Calculated properties

| formula | symmetry | case | functional | remark | result | experiment |
|---|---|---|---|---|---|---|
| orthorhombic AuScBaTe₃ | Cmcm, orthorhombic | ε_biax = -2.4% in the (001) plane | HSE | - | a 4.283 Å; b-axis lattice constant 14.49 Å; unit-cell edge length c 11.36 Å; calculated density 7.179 g/cm^3; average nearest-neighbour interatomic distance 2.885 Å; minimum distance from Sc to its nearest neighbors 2.951 Å | - |
| tetragonal Ca₃BaSe₄ | P4/mmm, tetragonal | - | HSE | - | a 4.371 Å; unit-cell edge length c 12.23 Å; calculated density 4.076 g/cm^3; average nearest-neighbour interatomic distance 2.969 Å | - |
| La2Ni4GaSi3 | P-4m2 | - | r²SCAN | - | a 4.114 Å; unit-cell edge length c 9.652 Å; calculated density 6.774 g/cm^3; average nearest-neighbour interatomic distance 2.535 Å | - |
| MgTiN2 | I41/amd | - | r²SCAN | - | a 4.239 Å; unit-cell edge length c 8.629 Å; calculated density 4.292 g/cm^3; average nearest-neighbour interatomic distance 2.071 Å | - |
| orthorhombic Pd₃PtNb₂ | Pmm2, orthorhombic | ε_biax = -1.5% in the (100) plane | r²SCAN | - | a 2.872 Å; b-axis lattice constant 3.879 Å; unit-cell edge length c 8.318 Å; calculated density 12.54 g/cm^3; average nearest-neighbour interatomic distance 2.758 Å; minimum distance from Pt to its nearest neighbors 2.772 Å | - |
| XeF4 | I4/m | at 8 GPa | HSE06+D3 | - | a 5.198 Å; unit-cell edge length c 4.749 Å; calculated density 5.365 g/cm^3; average nearest-neighbour interatomic distance 1.942 Å; minimum distance from F to its nearest neighbors 1.942 Å; maximum first-shell F–neighbour separation r_max 1.942 Å | XeF4 (monoclinic, P21/c) at ambient pressure: density = 4.04 g/cm³ (X-ray diffraction) |
| MnVRh2 | P4/mmm | - | GGA-PBEsol | not the ground state | a 2.720 Å; unit-cell edge length c 21.26 Å; calculated density 9.874 g/cm^3; average nearest-neighbour interatomic distance 2.607 Å | - |
| orthorhombic KAsNb₂O₆ | Amm2, orthorhombic | P = 6 GPa | r²SCAN | - | a 8.122 Å; b-axis lattice constant 5.577 Å; unit-cell edge length c 5.631 Å; calculated density 5.154 g/cm^3; average nearest-neighbour interatomic distance 2.002 Å; ⟨dNN⟩ (Nb site, 6-fold coordination) 2.004 Å | - |
| Ni7AgIn4 | Imm2 | - | r²SCAN | - | a 4.330 Å; b-axis lattice constant 10.56 Å; unit-cell edge length c 7.527 Å; calculated density 9.433 g/cm^3; average nearest-neighbour interatomic distance 2.513 Å; minimum distance from Ni to its nearest neighbors 2.411 Å | - |
| rhombohedral Zn₄HgTe₅ | R3m, rhombohedral | - | GGA-PBEsol | - | a 4.351 Å; unit-cell edge length c 53.45 Å; calculated density 6.253 g/cm^3; average nearest-neighbour interatomic distance 2.644 Å | - |
| triclinic Al₄PdAg₃Mg₂ | P1, triclinic | +1.6% [100] uniaxial strain | r²SCAN | - | a 5.375 Å; b-axis lattice constant 5.281 Å; unit-cell edge length c 6.948 Å; calculated density 5.693 g/cm^3; average nearest-neighbour interatomic distance 2.659 Å; minimum distance from Pd to its nearest neighbors 2.518 Å | - |
| 3R-InSe | - | +2% [1-100] uniaxial strain | HSE06+D3 | - | a 4.084 Å; unit-cell edge length c 25.56 Å; calculated density 5.298 g/cm^3; average nearest-neighbour interatomic distance 2.643 Å; minimum distance from Se to its nearest neighbors 2.643 Å; maximum first-shell Se–neighbour separation r_max 2.655 Å | unstrained InSe (rhombohedral, R3m): a = 4 Å (X-ray diffraction), density = 5.59 g/cm³ |
| litharge (PbO) | - | -1% [110] uniaxial strain | r²SCAN+rVV10 | - | a 3.958 Å; unit-cell edge length c 5.053 Å; calculated density 9.364 g/cm^3; average nearest-neighbour interatomic distance 2.311 Å; minimum distance from Pb to its nearest neighbors 2.311 Å; maximum first-shell Pb–neighbour separation r_max 2.311 Å | unstrained PbO (litharge, P4/nmm): a = 3.974, c = 5.022 Å; unstrained PbO (red, tetragonal (litharge), P4/nmm): density = 9.35 g/cm³ (303 K, X-ray) |
| tetragonal WHg₃N₄ | I-42m, tetragonal | +2% [001] uniaxial strain | r²SCAN | - | a 5.052 Å; unit-cell edge length c 10.18 Å; calculated density 10.76 g/cm^3; average nearest-neighbour interatomic distance 2.045 Å; minimum distance from N to its nearest neighbors 1.882 Å; average strain perpendicular to the loading direction -0.816 % | - |
| monoclinic NbYO₄ | - | ε_biax = -1.5% in the (010) plane | HSE | - | a 6.928 Å; b-axis lattice constant 11.09 Å; unit-cell edge length c 4.990 Å; calculated density 5.681 g/cm^3; average nearest-neighbour interatomic distance 1.933 Å; minimum distance from Nb to its nearest neighbors 1.838 Å | NbYO4 (C2/c): a = 7.645, b = 10.999, c = 5.317 Å (structure refinement by Weitzel & Schröcke, on the paper's own axes); unstrained NbYO4 (β-fergusonite, C2/c): density = 5.57 g/cm³ (calculated from cell) |
| tetragonal VNbO₅ | P4/nmm, tetragonal | +2% [001] uniaxial strain | r²SCAN | - | a 6.748 Å; unit-cell edge length c 4.170 Å; calculated density 3.915 g/cm^3; average nearest-neighbour interatomic distance 1.725 Å; minimum distance from V to its nearest neighbors 1.709 Å; maximum first-shell V–neighbour separation r_max 1.709 Å | - |
| monoclinic BiZrSr₂O₆ | P2₁/c, monoclinic | - | r²SCAN | - | a 5.879 Å; b-axis lattice constant 6.000 Å; unit-cell edge length c 10.22 Å; calculated density 6.428 g/cm^3; average nearest-neighbour interatomic distance 2.196 Å; conventional-cell β 125.0 deg | - |
| tetragonal InMg₂SrGe | I4mm, tetragonal | - | r²SCAN | - | a 4.574 Å; unit-cell edge length c 12.15 Å; calculated density 4.229 g/cm^3; average nearest-neighbour interatomic distance 2.888 Å; minimum distance from Mg to its nearest neighbors 2.775 Å; maximum first-shell Mg–neighbour separation r_max 3.234 Å | - |
| monoclinic Ta₂PtS₄Se₂ | C2/m, monoclinic | P = 6 GPa | r²SCAN+D3(BJ) | - | a 11.38 Å; b-axis lattice constant 3.244 Å; unit-cell edge length c 9.639 Å; calculated density 8.527 g/cm^3; average nearest-neighbour interatomic distance 2.403 Å; minimum distance from Ta to its nearest neighbors 2.453 Å | - |
| Mn6ZnSnN2 | P4/mmm | - | r²SCAN | - | a 4.023 Å; unit-cell edge length c 8.078 Å; calculated density 6.881 g/cm^3; average nearest-neighbour interatomic distance 2.168 Å; minimum distance from N to its nearest neighbors 1.986 Å; maximum first-shell N–neighbour separation r_max 2.053 Å | - |
| hexagonal NbS₂ | P6₃/mmc, hexagonal | -1% [11-20] uniaxial strain | r²SCAN+D3(BJ) | - | a 3.350 Å; unit-cell edge length c 23.60 Å; calculated density 4.576 g/cm^3; average nearest-neighbour interatomic distance 2.467 Å; minimum distance from S to its nearest neighbors 2.464 Å; maximum first-shell S–neighbour separation r_max 2.476 Å | unstrained NbS2 (phase not stated): density = 4.4 g/cm³ |
| hexagonal FeZr₂Si₃ | P6₃/mmc, hexagonal | - | r²SCAN | - | a 5.096 Å; unit-cell edge length c 7.738 Å; calculated density 6.154 g/cm^3; average nearest-neighbour interatomic distance 2.562 Å | - |
| trigonal RuSr₂BaSb₂O₆ | P3m1, trigonal | ε_biax = +2% in the (0001) plane | r²SCAN | - | a 5.823 Å; unit-cell edge length c 6.722 Å; calculated density 6.337 g/cm^3; average nearest-neighbour interatomic distance 2.215 Å; minimum distance from Sb to its nearest neighbors 2.034 Å; maximum first-shell Sb–neighbour separation r_max 2.059 Å | - |
| tetragonal AuRb₂K₃O₂Te | P-4m2, tetragonal | - | HSE | - | a 5.563 Å; unit-cell edge length c 9.268 Å; calculated density 3.733 g/cm^3; average nearest-neighbour interatomic distance 2.606 Å | - |